DFT-r2SCAN run on Y5N4 (space group C2/m) finished: volume per atom = 16.6 Å³/atom
DFT-r2SCAN run on Ca2Ga(CN2)2N (space group Cmc21) finished: volume per atom = 13.4 Å³/atom
DFT-r2SCAN run on Sc4ZrV2Fe8 (space group I41/a) finished: volume per atom = 15.3 Å³/atom
DFT-r2SCAN run on Ca3Y2Sb4 (space group P21) finished: volume per atom = 30.0 Å³/atom
DFT-r2SCAN run on Rh7V3O20 (space group Cmmm) finished: volume per atom = 10.2 Å³/atom
r²SCAN+rVV10 run on Bi2IrO5 (space group Pm) finished: volume per atom = 13.6 Å³/atom
DFT-r2SCAN run on Ba3SrO3 (space group Pmmn) finished: volume per atom = 27.3 Å³/atom
DFT-r2SCAN run on FeGa2Al (space group Cmmm) finished: volume per atom = 15.4 Å³/atom
DFT-r2SCAN run on Sc2S3 (space group R-3) finished: volume per atom = 21.7 Å³/atom
DFT-r2SCAN run on MnAs (space group Fm-3m) finished: volume per atom = 17.9 Å³/atom [measured: MnAs (Pnma): volume = 16.73 Å³/atom (diffraction)]
r²SCAN+D4 run on Y2PtBiSb (space group P-6m2) finished: volume per atom = 26.7 Å³/atom
DFT-r2SCAN run on LaGaO2 (space group P21) finished: volume per atom = 16.9 Å³/atom
DFT-r2SCAN run on Li2Y2FeS5 (space group P21/m) finished: volume per atom = 21.0 Å³/atom
DFT-r2SCAN run on Ti3MnC4 (space group Pm-3m) finished: volume per atom = 9.9 Å³/atom
DFT-HSE06 run on RuV2O5 (space group C2/c) finished: volume per atom = 10.3 Å³/atom
DFT-r2SCAN run on Ag2Zn3SiAs4 (space group Pmma) finished: volume per atom = 20.4 Å³/atom